{"formula": "In5P3As2", "sg": "R3m", "xc": "GFN1-xTB (tight binding)", "mean atomic volume [Å3/atom]": 27.1}
{"formula": "ordered GaTe0.5Se0.5", "sg": "#187", "case": "at 2 GPa", "xc": "PBE+D3(BJ)", "mean atomic volume [Å3/atom]": 25.5}
{"formula": "HfNb3Mo2C3", "sg": "#156", "xc": "PET-OMat-S (machine-learned potential)", "mean atomic volume [Å3/atom]": 14.0}
{"formula": "beta1-NiZn", "sg": "P4/mmm", "xc": "GGA-PBEsol", "mean atomic volume [Å3/atom]": 11.5, "experiment": "volume 12.19 Å³/atom (diffraction)"}
{"formula": "Ni2CoPd", "sg": "#187", "xc": "EAM (force field)", "mean atomic volume [Å3/atom]": 12.1}
{"formula": "TiF2Br2", "sg": "#65", "case": "(010) biaxial strain, ε = +2%", "xc": "PET-OMAD-S+D3(BJ) (machine-learned potential)", "mean atomic volume [Å3/atom]": 24.1}
{"formula": "InGaN2", "sg": "P3m1", "case": "P3m1 order with 12% unlike pairs", "xc": "GFN1-xTB (tight binding)", "mean atomic volume [Å3/atom]": 14.9}
{"formula": "cadmium telluride", "sg": "#181", "case": "[0001] axis strained uniaxially by +1%", "xc": "GGA-PBEsol", "mean atomic volume [Å3/atom]": 30.5, "experiment": "unstrained CdTe (F-43m): volume 34.01 Å³/atom (diffraction)"}
{"formula": "Ti2PtCu", "sg": "#99", "xc": "SCAN", "mean atomic volume [Å3/atom]": 14.8}
{"formula": "Hf4TiC2N3", "sg": "#160", "case": "[0001] axis strained uniaxially by +1.5%", "xc": "GGA-PBEsol", "mean atomic volume [Å3/atom]": 11.4}
{"formula": "WNbC2", "sg": "#123", "xc": "r²SCAN", "mean atomic volume [Å3/atom]": 10.9}
{"formula": "Ti2CN", "sg": "#123", "case": "(100) biaxial strain, ε = +1.5%", "xc": "GGA-PBE", "mean atomic volume [Å3/atom]": 10.1}
{"formula": "Ag2Ni3Sn2", "sg": "#12", "case": "(001) biaxial strain, ε = -2.4%", "xc": "GGA-PBEsol", "mean atomic volume [Å3/atom]": 16.4}
{"formula": "anti-NiAs-type niobium nitride", "case": "[0001] axis strained uniaxially by +2.4%", "xc": "GGA-PBE", "mean atomic volume [Å3/atom]": 11.0, "experiment": "unstrained NbN (P63/mmc): volume 10.55 Å³/atom (diffraction)"}
{"formula": "Ta2O5", "sg": "Pmmn", "case": "-1.5% uniaxial strain along [010]", "xc": "GGA-PBE", "mean atomic volume [Å3/atom]": 14.1, "experiment": "unstrained Ta2O5 (Pmmm): volume 12.73 Å³/atom (diffraction)"}
{"formula": "HfSiC2", "sg": "#186", "case": "(0001) biaxial strain, ε = -2.25%", "xc": "GGA-PBEsol", "mean atomic volume [Å3/atom]": 12.6}
{"formula": "rhombohedral antimony", "sg": "#166", "case": "at 3 GPa", "xc": "GGA-PBE", "mean atomic volume [Å3/atom]": 29.6, "experiment": "Sb (R-3m) at ambient pressure: volume 30.21 Å³/atom (299 K, diffraction)"}
{"formula": "ordered Hf1.5Zr0.5NbN3", "sg": "#156", "case": "(0001) biaxial strain, ε = -2%", "xc": "GGA-PBE", "mean atomic volume [Å3/atom]": 11.2}
{"formula": "NiPt3Ge2Si2", "sg": "#6", "xc": "GGA-PBE", "mean atomic volume [Å3/atom]": 15.4}
{"formula": "InTe", "sg": "P-6m2", "xc": "LDA", "mean atomic volume [Å3/atom]": 33.3, "experiment": "InTe (Fm-3m): volume 29.22 Å³/atom (diffraction)"}
{"formula": "Cs2SiBrI5", "sg": "#107", "xc": "MACE-MPA-0 (machine-learned potential)", "mean atomic volume [Å3/atom]": 43.9}
{"formula": "Ba3In2O6", "sg": "#139", "xc": "GGA-PBEsol", "mean atomic volume [Å3/atom]": 17.1, "experiment": "volume 17.33 Å³/atom (diffraction)"}
{"formula": "10H-silicon carbide", "sg": "#156", "case": "[0001] axis strained uniaxially by -3.6%", "xc": "EDIP (force field)", "mean atomic volume [Å3/atom]": 10.2, "experiment": "unstrained SiC (P3m1): volume 10.34 Å³/atom (diffraction)"}
{"formula": "In3ScO6", "sg": "#146", "xc": "GGA-PBE", "mean atomic volume [Å3/atom]": 12.9}
{"formula": "ordered W0.2Mo0.8S2", "sg": "#8", "case": "(100) biaxial strain, ε = +2%", "xc": "GFN1-xTB (tight binding)", "mean atomic volume [Å3/atom]": 17.9}
{"formula": "ordered In0.25Ga0.375Al0.375N", "sg": "#6", "case": "(001) biaxial strain, ε = -1.5%", "xc": "GGA-PBEsol", "mean atomic volume [Å3/atom]": 11.7}
{"formula": "ordered Ge2.5Si0.5N4", "sg": "#6", "case": "(100) biaxial strain, ε = -1%", "xc": "GGA-PBEsol", "mean atomic volume [Å3/atom]": 11.9}
{"formula": "Hg2O", "sg": "Pn-3m", "xc": "r2SCAN+rVV10", "mean atomic volume [Å3/atom]": 22.9}
{"formula": "berthierite (FeSb2S4)", "sg": "Pnma", "case": "at 2 GPa", "xc": "GGA-PBEsol", "mean atomic volume [Å3/atom]": 18.3, "experiment": "FeSb2S4 (Pnma) at ambient pressure: volume 21.77 Å³/atom (diffraction)"}
{"formula": "bismuth tantalate", "sg": "#88", "xc": "GGA-PBE", "mean atomic volume [Å3/atom]": 13.8, "experiment": "BiTaO4 (Pnna): volume 13.72 Å³/atom (diffraction)"}
{"formula": "Cs2PdC2", "sg": "P-3m1", "xc": "rSCAN", "mean atomic volume [Å3/atom]": 29.5, "experiment": "volume 29.02 Å³/atom (diffraction)"}
{"formula": "lithium orthozirconate", "sg": "#63", "xc": "MACE-MPA-0 (machine-learned potential)", "mean atomic volume [Å3/atom]": 11.2}